Calculated properties

compound & space group & system & method & remark & result & expt. \\
\hline
Nb5Te4 & I4/m & - & PET-OMAD-S (machine-learned potential) & - & volume per atom 21.4 Å3/atom & volume = 21.63 Å³/atom (diffraction) \\
Fe5Al & C2/m & spins ferromagnetic & DFT-HSE06 & - & calculated VBM–CBM gap 0.00 eV & - \\
wurtzite-derived Mg2PN3 & - & [010] axis strained uniaxially by +2.4% & HSE06+BSE & - & Eb^exc of the direct-exciton ground state 0.586 eV; refractive index at 589 nm including excitonic effects 2.114 & - \\
Sn2BO3Br & P321 & - & DFT-PBEsol & without LO-TO splitting & maximum zone-center phonon frequency (no LO-TO splitting) 1193 1/cm & - \\
Pt8SeS7 & P1 & [010] axis strained uniaxially by -0.8% & GFN1-xTB (tight binding) & - & volume per atom 18.0 Å3/atom & - \\
MoWSb3 & Cm & - & DFT-PBEsol & - & density of states N(E) averaged over approximately EF ± 0.2 eV 0.462 states/eV per atom & - \\
Pb2Al2O5 & Immm & - & DFT-r2SCAN & - & harmonic average of the effective mass of holes over crystal directions 1.877 m_e & - \\
GeFBr & P21/m & on the lattice of SnFBr & DFT-HSE06 & - & average electron effective mass 0.76 m_e & - \\
Co5Ni3 & Cmmm & - & SevenNet-0 (machine-learned potential) & - & formation energy from the elements 0.02 eV per atom & - \\
TaPtS2Se2 & Cm & - & HSE06+D3(BJ) & - & density of states N(E) averaged over approximately EF ± 0.2 eV 0.414 states/eV per atom & - \\
BaCa3Zn2N2As2 & Pm & - & DFT-HSE06 & - & calculated lowest direct bandgap 1.601 eV; optical transition energy (median) 4.855 eV & - \\
τ-manganese aluminum & P4/mmm & - & DFT (LDA) & - & volume per atom 12.3 Å3/atom & - \\
TaMn2B & Cmcm & - & DFT-r2SCAN & - & theoretical density 11.53 g/cm^3; mean nearest-neighbour (NN) spacing 2.177 Å; unit-cell parameter a 2.955 Å; cell length b 8.827 Å; lattice constant c 6.661 Å; mean first-shell distance ⟨R⟩ for the Mn site 2.135 Å & - \\
Rb2TiWN4 & I-4 & - & DFT-PBEsol & doubtful: the cell is unstable against strain in DFT & elastic stiffness coefficient c44 0.86 GPa; isotropic Poisson ratio (VRH) 0.411 & - \\
AlMo5 & Cmmm & - & SevenNet-l3i5 (machine-learned potential) & without LO-TO splitting & maximum zone-center phonon frequency (no LO-TO splitting) 299 1/cm & - \\
C18H10F3NO6S4 & P-1 & 1 GPa & rVV10 & doubtful & average electron effective mass 6.18 m_e & - \\